{"compound": "WZrS3Se", "space_group": "P3m1", "system": "neutral sulfur-on-selenium antisite defect (S_Se), 24-atom cell, from the pure elements", "method": "PBE+D3(BJ)", "formation energy E_f [eV]": -0.42}
{"compound": "β-Co", "system": "(001) surface plane, 8.7 Å film", "method": "GGA-PBEsol", "nearest-neighbor distance averaged over all atoms [angstrom]": 2.418, "film thickness measured between the outermost atomic centers [angstrom]": 6.835, "shortest interatomic distance [angstrom]": 2.408}
{"compound": "α-Pt2Si", "system": "substitutional antimony on the silicon site (Sb_Si), 1 in 8", "method": "GGA-PBEsol", "average DOS within approximately ±0.4 eV of the Fermi level [states/eV per atom]": 0.251}
{"compound": "Hf3TaNb2N6", "space_group": "P3m1", "system": "substitutional sulfur on the nitrogen site (S_N) (site 1 of 6), 16.7% S", "method": "r²SCAN", "cell parameter a [angstrom]": 3.073, "unit-cell parameter c [angstrom]": 17.51, "⟨d⟩ from the doped site to its 6 NNs [angstrom]": 2.587, "change in average atomic volume [%]": 7.535}
{"compound": "CdAlGaSe4", "space_group": "I-4", "method": "GGA-PBEsol", "calculated band-gap energy [eV]": 1.59}
{"compound": "CoAgAl4", "space_group": "R-3m", "system": "substitutional gallium on the cobalt site (Ga_Co), 1 in 4", "method": "GGA-PBE", "remark": "doubtful", "substitutional energy [eV]": 0.82}
{"compound": "vacancy-ordered double perovskite Cs2SnCl6", "system": "(111) surface plane, 6.0 Å film", "method": "HSE06@PBE", "calculated band-gap energy [eV]": 4.36, "measured": "bulk Cs2SnCl6 (cubic vacancy-ordered double perovskite, Fm-3m): optical gap = 3.97 eV (powder, UV-visible reflectance/absorption)"}
{"compound": "ZnWO4", "space_group": "P2/c", "system": "(001) surface plane, 4.9 Å film", "method": "GGA-PBEsol", "conduction band minimum below the vacuum level [eV]": 3.99}
{"compound": "MoAlSi", "space_group": "P3212", "system": "Zn substituting for Al, 1 in 9", "method": "GGA-PBEsol", "cell parameter a [angstrom]": 4.719, "unit-cell parameter c [angstrom]": 6.562, "⟨d⟩ from the doped site to its 10 NNs [angstrom]": 2.662, "change in average atomic volume [%]": -0.096}
{"compound": "Ga3PAsSb", "space_group": "P3m1", "system": "(11-20) surface plane, 6.1 Å film", "method": "GGA-PBEsol", "VBM depth below vacuum [eV]": 5.00}
{"compound": "NaCl-type SrS", "system": "(001) surface plane, 14.8 Å film", "method": "r²SCAN", "calculated band-gap energy [eV]": 2.77, "measured": "bulk SrS (Fm-3m): band gap = 4.1 eV"}
{"compound": "ThCr2Si2-type LaPd2As2", "system": "neutral palladium-on-lanthanum antisite defect (Pd_La), 25-atom cell", "method": "GGA-PBE", "average DOS within approximately ±0.4 eV of the Fermi level [states/eV per atom]": 0.442}
{"compound": "ordered GaAs0.75Sb0.25", "space_group": "Cm", "system": "(010) surface plane, 6.1 Å film", "method": "GGA-PBEsol", "surface energy per unit area [J/m²]": 0.57}
{"compound": "PdAuSn8", "space_group": "C222", "method": "LDA", "formation energy per atom [eV per atom]": -0.18}
{"compound": "ordered Sn0.25Ge0.75C", "space_group": "Pm", "system": "substitutional lithium on the germanium site (Li_Ge) (site 1 of 3), 1 in 12", "method": "PBE+D3(BJ)", "remark": "doubtful: it includes the strain energy of another functional's geometry", "substitutional energy [eV]": 0.77}
{"compound": "Al2Si2O7", "system": "(001)-cut slab, about 9 Å thick (on the ordered crystal's own axes), with Sc for the outermost Al", "method": "PW91", "conduction band minimum below the vacuum level [eV]": 0.38}
{"compound": "Ta3WO8", "space_group": "C2/m", "method": "GGA-PBEsol", "mean atomic volume [Å³ per atom]": 11.5}
{"compound": "HfSTe", "system": "2D form, under +2% of biaxial strain in its plane", "method": "GGA-PBE", "cell parameter a [angstrom]": 3.875, "thickness excluding van der Waals radii [angstrom]": 3.130}
{"compound": "bcc Fe", "space_group": "Im-3m", "method": "LDA", "average DOS within approximately ±0.4 eV of the Fermi level [states/eV per atom]": 0.993, "spin polarisation of the electronic states near the Fermi level [%]": 28.31, "maximum atom-resolved spin moment [μ_B]": 2.111, "measured": "ordered moment = 2.2 μB (bcc, for Fe, 0 K, neutron diffraction)"}
{"compound": "BaCuRuAs2", "space_group": "I-4m2", "system": "(100) surface plane, 4.1 Å film", "method": "r2SCAN+rVV10", "average DOS within approximately ±0.2 eV of the Fermi level [states/eV per atom]": 0.646}
{"compound": "Sc3GaAlN5", "space_group": "I4mm", "method": "HSE03", "calculated band-gap energy [eV]": 1.17}
{"compound": "MnCoPd2", "space_group": "Pmmm", "method": "GGA-PBE", "remark": "without LO-TO splitting", "highest-frequency Γ mode without LO–TO splitting [cm⁻¹]": 220}
{"compound": "CaCd2Sb2", "space_group": "P-3m1", "method": "PET-MAD-S 1.6 (machine-learned potential)", "mean atomic volume [Å³ per atom]": 28.9, "measured": "volume = 28.44 Å³/atom (diffraction)"}
{"compound": "NbMnP", "space_group": "Pnma", "system": "(010) surface plane, 7.1 Å film", "method": "RPBE", "average DOS within approximately ±0.2 eV of the Fermi level [states/eV per atom]": 0.869, "spin polarisation of the electronic states near the Fermi level [%]": -16.55, "maximum atom-resolved spin moment [μ_B]": 2.873}